Formula & Space group & Case & Functional & Remark & Result & measured \\
\hline
Al4PdRu3 & No. 47 & - & PET-MAD-S 1.6 (machine-learned potential) & - & K0 194 GPa & - \\
LaScSi & I4/mmm & - & HSE & - & electronic DOS in a window of about ±0.2 eV centered on the Fermi energy 0.780 states/eV per atom & - \\
Cd6MgSe3Te4 & No. 160 & - & TM & doubtful: it includes the strain energy of another functional's geometry & ΔEf -0.48 eV per atom & - \\
rhombohedral antimony & No. 166 & +3% equibiaxial strain in (10-10) & HSE12s & without LO-TO splitting & ω_max(Γ) 170 cm-1 & unstrained Sb (R-3m): highest zone-centre phonon 155.8 cm⁻¹ (single crystal, 7 K, femtosecond pump-probe reflectivity) \\
Co4MgY & No. 216 & - & r²SCAN & - & lowest optical phonon frequency at Γ (imaginary shown as negative) 134.8 cm-1 & - \\
AlN2Sc & No. 115 & -1% equibiaxial strain in (001) & PET-OMat-S+D3(BJ) (machine-learned potential) & - & volume 12.2 A^3/atom & - \\
ZrNbAlC & P63mc & - & HSE & - & volume 15.6 A^3/atom & - \\
2H-molybdenum ditelluride & No. 194 & -1% [0001] uniaxial strain & DD-r²SCANH & - & calculated smallest valence-to-conduction band gap at the same k-point 1.321 eV & unstrained MoTe2 (P63/mmc): smallest direct gap 1.03 eV (room-temperature photoluminescence) \\